First-principles data

| Crystal | Symmetry | System | measured | Theory | Atomic volume [Å^3/atom] |
|---|---|---|---|---|---|
| UCuSn | P6$_3$/mmc, no. 194 | +2% equibiaxial strain in (0001) | - | DFT (PBEsol) | 19.5 |
| BaSr$_3$Zr$_4$O$_{12}$ | Amm2, no. 38 | - | - | MACE-MPA-0 (machine-learned potential) | 14.7 |
| SrCrO$_2$ | P4/mmm, no. 123 | +1% equibiaxial strain in (100) | - | SevenNet-l3i5 (machine-learned potential) | 14.6 |
| TiGeO$_4$ | I4$_1$/amd, no. 141 | - | - | SCAN+rVV10 | 10.4 |
| Ag$_2$Cu$_4$Al | Imm2, no. 44 | - | - | DFT (PBEsol) | 13.4 |
| double perovskite NaBa$_2$O$_6$I | - | - | - | DFT-LDA | 14.0 |
| InGa$_3$Al$_3$As$_7$ | R3m, no. 160 | -1.5% equibiaxial strain in (0001) | - | DFT (r2SCAN) | 23.1 |
| Cu$_4$Zn$_2$SiGeS$_8$ | C2, no. 5 | - | - | hybrid DFT (HSE06) | 18.6 |
| Zr$_2$Ir$_2$Al$_3$Ga | Cm, no. 8 | +1% equibiaxial strain in (010) | - | PET-OMat-S (machine-learned potential) | 17.3 |
| C$_{10}$H$_{12}$N$_2$ | Cc, no. 9 | pressurized to 1.5 GPa | C10H12N2 (Cc) at ambient pressure: volume = 8.86 Å³/atom (100 K, diffraction) | r²SCAN+D3(BJ) | 7.9 |
| SrNbNO2 | Ima2 | - | - | vdW-DF3-opt2 | 13.4 |
| AgCuHgGeS$_4$ | I$\bar{4}$, no. 82 | uniaxial [100] strain of -2% | - | PET-MAD-S 1.6 (machine-learned potential) | 21.4 |